compound, symmetry, case, functional, remark, result, measured
Sn₃Si₅, I4̄2m, -, GFN1-xTB (tight binding), -, elastic stiffness c44 33.50 GPa; ν (Hill average) 0.330; empirical-model Hv 4.281 GPa; longitudinal sound speed in the polycrystalline material 5.259 km/s; transverse acoustic velocity vT in polycrystalline form 2.651 km/s; Debye characteristic temperature from elastic data 300.5 K, -
In3Ga2P2Sb3, R3m, -, PBEsol, -, elastic stiffness c44 23.73 GPa; ν (Hill average) 0.294; empirical-model Hv 3.758 GPa; longitudinal sound speed in the polycrystalline material 4.010 km/s; transverse acoustic velocity vT in polycrystalline form 2.165 km/s; Debye characteristic temperature from elastic data 235.6 K, -
TiMo₅Ir₂, P4̄m2, -, MACE-MPA-0 (machine-learned potential), -, elastic stiffness c44 49.00 GPa; ν (Hill average) 0.372; longitudinal sound speed in the polycrystalline material 5.113 km/s; transverse acoustic velocity vT in polycrystalline form 2.311 km/s; Debye characteristic temperature from elastic data 313.2 K, -
Ga₅P₄Sb, R3m, -, PBEsol, -, elastic stiffness c44 39.27 GPa; ν (Hill average) 0.255; empirical-model Hv 6.538 GPa; longitudinal sound speed in the polycrystalline material 5.375 km/s; transverse acoustic velocity vT in polycrystalline form 3.083 km/s; Debye characteristic temperature from elastic data 365.8 K, -
tellurium, P3₁21, at 1 GPa, PBEsol, -, elastic stiffness c44 52.34 GPa; ν (Hill average) 0.248; longitudinal sound speed in the polycrystalline material 3.421 km/s; transverse acoustic velocity vT in polycrystalline form 1.980 km/s; Debye characteristic temperature from elastic data 207.9 K, "Te (P3121) at ambient pressure: C44 = 32.7 GPa (single crystal), Debye temperature = 153 K (low-temperature value); Te (P3221) at ambient pressure: transverse speed of sound = 1.41 km/s (polycrystal, 98% dense, ultrasonic pulse-echo); Te (hexagonal, P3121) at ambient pressure: Poisson's ratio = 0.33, longitudinal speed of sound = 2610 m/s (293 K)"
Li2ScO2F, P-3m1, -, PET-OMAD-S (machine-learned potential), -, elastic stiffness c44 38.89 GPa; ν (Hill average) 0.251; longitudinal sound speed in the polycrystalline material 7.346 km/s; transverse acoustic velocity vT in polycrystalline form 4.236 km/s; Debye characteristic temperature from elastic data 659.9 K, -
ScY₂P, R3̄m, -, MACE-MPA-0 (machine-learned potential), -, elastic stiffness c44 17.56 GPa; ν (Hill average) 0.306; longitudinal sound speed in the polycrystalline material 4.583 km/s; transverse acoustic velocity vT in polycrystalline form 2.422 km/s; Debye characteristic temperature from elastic data 266.7 K, -
TiWVC3, P3m1, -, SevenNet-l3i5 (machine-learned potential), -, elastic stiffness c44 169.0 GPa; ν (Hill average) 0.313; longitudinal sound speed in the polycrystalline material 7.484 km/s; transverse acoustic velocity vT in polycrystalline form 3.901 km/s; Debye characteristic temperature from elastic data 605.6 K, -
CdHgMn₂Te₄, P3m1, -, PET-OMat-S (machine-learned potential), not the ground state, elastic stiffness c44 10.62 GPa; ν (Hill average) 0.348; longitudinal sound speed in the polycrystalline material 2.995 km/s; transverse acoustic velocity vT in polycrystalline form 1.445 km/s; Debye characteristic temperature from elastic data 148.8 K, -
CdInPTe, R3m, -, PBEsol, -, elastic stiffness c44 16.97 GPa; ν (Hill average) 0.324; longitudinal sound speed in the polycrystalline material 3.803 km/s; transverse acoustic velocity vT in polycrystalline form 1.942 km/s; Debye characteristic temperature from elastic data 209.9 K, -
YRuSi, P4/nmm, -, PET-OMat-S (machine-learned potential), -, elastic stiffness c44 38.90 GPa; ν (Hill average) 0.268; longitudinal sound speed in the polycrystalline material 5.220 km/s; transverse acoustic velocity vT in polycrystalline form 2.941 km/s; Debye characteristic temperature from elastic data 362.8 K, -
Zn₃SeTe₂, P3m1, -, PET-OMat-S (machine-learned potential), -, elastic stiffness c44 19.08 GPa; ν (Hill average) 0.289; longitudinal sound speed in the polycrystalline material 3.729 km/s; transverse acoustic velocity vT in polycrystalline form 2.032 km/s; Debye characteristic temperature from elastic data 223.3 K, -
Fe7Pd, R-3m, -, SevenNet-l3i5 (machine-learned potential), -, elastic stiffness c44 48.60 GPa; ν (Hill average) 0.390; longitudinal sound speed in the polycrystalline material 6.047 km/s; transverse acoustic velocity vT in polycrystalline form 2.565 km/s; Debye characteristic temperature from elastic data 373.0 K, -
Na₂MgSbH, P4/mmm, -, PET-MAD-S 1.6 (machine-learned potential), -, elastic stiffness c44 35.66 GPa; ν (Hill average) 0.165; longitudinal sound speed in the polycrystalline material 4.576 km/s; transverse acoustic velocity vT in polycrystalline form 2.900 km/s; Debye characteristic temperature from elastic data 355.4 K, -
Ca4MgSe5, R-3m, -, SevenNet-l3i5 (machine-learned potential), -, elastic stiffness c44 30.13 GPa; ν (Hill average) 0.276; longitudinal sound speed in the polycrystalline material 4.770 km/s; transverse acoustic velocity vT in polycrystalline form 2.651 km/s; Debye characteristic temperature from elastic data 299.1 K, -
Ti₄NbCo₃, P4/mmm, -, PET-OMat-S (machine-learned potential), -, elastic stiffness c44 61.17 GPa; ν (Hill average) 0.359; longitudinal sound speed in the polycrystalline material 5.629 km/s; transverse acoustic velocity vT in polycrystalline form 2.642 km/s; Debye characteristic temperature from elastic data 364.7 K, -
BaAs, P6̄2m, -, PET-OMat-S (machine-learned potential), -, elastic stiffness c44 18.30 GPa; ν (Hill average) 0.284; longitudinal sound speed in the polycrystalline material 3.290 km/s; transverse acoustic velocity vT in polycrystalline form 1.808 km/s; Debye characteristic temperature from elastic data 180.0 K, -
Ca₄SSe₃, P4/mmm, -, PET-OMAD-S (machine-learned potential), -, elastic stiffness c44 26.55 GPa; ν (Hill average) 0.228; longitudinal sound speed in the polycrystalline material 5.176 km/s; transverse acoustic velocity vT in polycrystalline form 3.071 km/s; Debye characteristic temperature from elastic data 348.5 K, -
RbK2YI6, R-3, -, PET-OMat-S (machine-learned potential), -, elastic stiffness c44 7.91 GPa; Γ-point frequency of the computational cell's topmost phonon branch 149.2 cm^-1; alloy formation enthalpy from the R3̄ parent compounds Rb₃YI₆ and K₃YI₆ 1.303 meV atom⁻¹; ν (Hill average) 0.279; longitudinal sound speed in the polycrystalline material 2.229 km/s; transverse acoustic velocity vT in polycrystalline form 1.234 km/s, -
TiAuIn₂, P4/mmm, -, SevenNet-0 (machine-learned potential), -, elastic stiffness c44 11.88 GPa; ν (Hill average) 0.430; longitudinal sound speed in the polycrystalline material 3.308 km/s; transverse acoustic velocity vT in polycrystalline form 1.162 km/s; Debye characteristic temperature from elastic data 145.2 K, -
half-Heusler ZrPdGe, -, -, PBEsol, -, elastic stiffness c44 74.94 GPa; ν (Hill average) 0.320; longitudinal sound speed in the polycrystalline material 5.306 km/s; transverse acoustic velocity vT in polycrystalline form 2.728 km/s; Debye characteristic temperature from elastic data 341.8 K, -
LaCo₂Al, R3̄m, -, PET-OMat-S (machine-learned potential), -, elastic stiffness c44 23.71 GPa; ν (Hill average) 0.313; longitudinal sound speed in the polycrystalline material 4.355 km/s; transverse acoustic velocity vT in polycrystalline form 2.273 km/s; Debye characteristic temperature from elastic data 284.7 K, -
Cd₄SnSe₅, I4/mmm, -, MACE-MPA-0 (machine-learned potential), -, elastic stiffness c44 20.65 GPa; ν (Hill average) 0.306; longitudinal sound speed in the polycrystalline material 3.597 km/s; transverse acoustic velocity vT in polycrystalline form 1.901 km/s; Debye characteristic temperature from elastic data 218.2 K, -
K₃Ta₂SbO₉, P3̄m1, -, MACE-MPA-0 (machine-learned potential), -, elastic stiffness c44 125.0 GPa; ν (Hill average) 0.220; longitudinal sound speed in the polycrystalline material 7.023 km/s; transverse acoustic velocity vT in polycrystalline form 4.206 km/s; Debye characteristic temperature from elastic data 588.8 K, -
Ga4SnAs2Se, I-42m, -, PBEsol, -, elastic stiffness c44 40.27 GPa; ν (Hill average) 0.263; longitudinal sound speed in the polycrystalline material 4.336 km/s; transverse acoustic velocity vT in polycrystalline form 2.458 km/s; Debye characteristic temperature from elastic data 279.8 K, -
PbSnSeTe, R3m, -, PBEsol, -, elastic stiffness c44 48.58 GPa; ν (Hill average) 0.250; longitudinal sound speed in the polycrystalline material 3.470 km/s; transverse acoustic velocity vT in polycrystalline form 2.004 km/s; Debye characteristic temperature from elastic data 213.9 K, "PbSnSeTe (alloy, Fm-3m): Debye temperature = 180 K (from elastic constants, from measured sound speeds)"
NbRu₃Si₂, P4/mmm, -, PET-OMat-S (machine-learned potential), -, elastic stiffness c44 79.41 GPa; ν (Hill average) 0.338; longitudinal sound speed in the polycrystalline material 6.188 km/s; transverse acoustic velocity vT in polycrystalline form 3.065 km/s; Debye characteristic temperature from elastic data 427.8 K, -
LuSc2AlO6, R3, -, MACE-MPA-0 (machine-learned potential), -, elastic stiffness c44 87.88 GPa; Γ-point frequency of the computational cell's topmost phonon branch 633.8 cm^-1; alloy formation enthalpy from the R3 parent compounds LuSc₃O₆ and LuAl₃O₆ 29.01 meV atom⁻¹; ν (Hill average) 0.294; longitudinal sound speed in the polycrystalline material 7.237 km/s; transverse acoustic velocity vT in polycrystalline form 3.909 km/s, -
W4GaC2As, P-6m2, -, PET-OMAD-S (machine-learned potential), doubtful: the cell is unstable against strain in DFT, elastic stiffness c44 95.45 GPa; ν (Hill average) 0.339; longitudinal sound speed in the polycrystalline material 4.735 km/s; transverse acoustic velocity vT in polycrystalline form 2.335 km/s; Debye characteristic temperature from elastic data 329.7 K, -
Hf3TaC2N2, P4/mmm, -, PET-OMat-S (machine-learned potential), -, elastic stiffness c44 130.8 GPa; ν (Hill average) 0.242; longitudinal sound speed in the polycrystalline material 5.968 km/s; transverse acoustic velocity vT in polycrystalline form 3.482 km/s; Debye characteristic temperature from elastic data 505.4 K, -
LuY₄, I4/m, -, PET-OMAD-S (machine-learned potential), -, elastic stiffness c44 28.10 GPa; ν (Hill average) 0.271; longitudinal sound speed in the polycrystalline material 3.366 km/s; transverse acoustic velocity vT in polycrystalline form 1.886 km/s; Debye characteristic temperature from elastic data 201.1 K, -
Ga₂AlPAs₂, I4̄m2, -, GFN1-xTB (tight binding), -, elastic stiffness c44 39.13 GPa; ν (Hill average) 0.283; empirical-model Hv 4.734 GPa; longitudinal sound speed in the polycrystalline material 4.946 km/s; transverse acoustic velocity vT in polycrystalline form 2.719 km/s; Debye characteristic temperature from elastic data 318.9 K, -